Simulation summary

crystal	symmetry	functional	formation energy [eV per atom]	lab value
CoF2	P3_221	r²SCAN+U	-2.15	CoF2 (P42/mnm): formation enthalpy -692 kJ/mol (single crystal, 298 K)
NaLi2Zn3P3	R3m	r²SCAN+rVV10	-0.55	-
ZnP2	Pna2_1	HSEsol	-0.31	ZnP2 (tetragonal, P41212): formation enthalpy -101.7 kJ/mol (298 K)
Ta5Si2B	Fmmm	PBE	-0.63	-
BeB6	C2/m	PBE	0.26	BeB6 (phase not stated): formation enthalpy -26 kcal/mol (298 K)
UVB4	Cmmm	r²SCAN	-0.70	-
MgNiAl2	Cmcm	r²SCAN	-0.37	-
SiO2N	Fdd2	r²SCAN	-2.26	-
NbWO4	P2_1	r²SCAN	-2.42	-
CaRuGe	P4/nmm	r²SCAN	-0.60	-
LiMnSb	P4/nmm	r²SCAN+rVV10	-0.47	-
HfTi3Ge	I4/mmm	PBE	-0.38	-
SmMnC2	Amm2	r²SCAN	-0.33	-
BaAg4Sn2Sb2	I4/mmm	r²SCAN+rVV10	-0.23	-
KInO2	I-42d	r²SCAN	-1.71	-
Na2Ba2B10O17(OH)2	C2	r²SCAN	-2.60	-
As2S3IBr2	P1	r²SCAN+D4	-0.10	-
wurtzite-stannite Cu2ZnSiSe4	-	r²SCAN	-0.49	-
rhombohedral AgSbTe2	-	PBE	-0.09	AgSbTe2 (Fm-3m): formation enthalpy -44.5 kJ/mol, or -0.115 eV/atom (298 K, EMF)
Li6Cu3Ga	P-6m2	PBE	0.01	-
GdInBi	P4/nmm	PBE	-0.54	-
AlO(OH)	Cmc21	r²SCAN+rVV10	-2.54	formation enthalpy -996.1 kJ/mol (calorimetry)
NaTaCl6	P312	r²SCAN+rVV10	-1.77	NaTaCl6 (phase not stated): formation enthalpy -1288.6 kJ/mol (single crystal, 298 K)
LiVMoF6	R3	r²SCAN+U	-2.93	-
MoOsSi	Pnma	r²SCAN	-0.28	-
LiLuO2	Pnma	r²SCAN	-3.17	-
MgIr3B2	P6/mmm	r²SCAN	-0.34	-
MgNbSn	P4/nmm	PBE	-0.16	-
PdSnTe	P2_13	r²SCAN+rVV10	-0.44	-
CsCaCo2O6	Fm-3m	r²SCAN	-1.24	-
BaCe2VN5	Immm	r²SCAN	-1.35	-
SrHgO2	P6_3/mmc	PBE	-1.71	-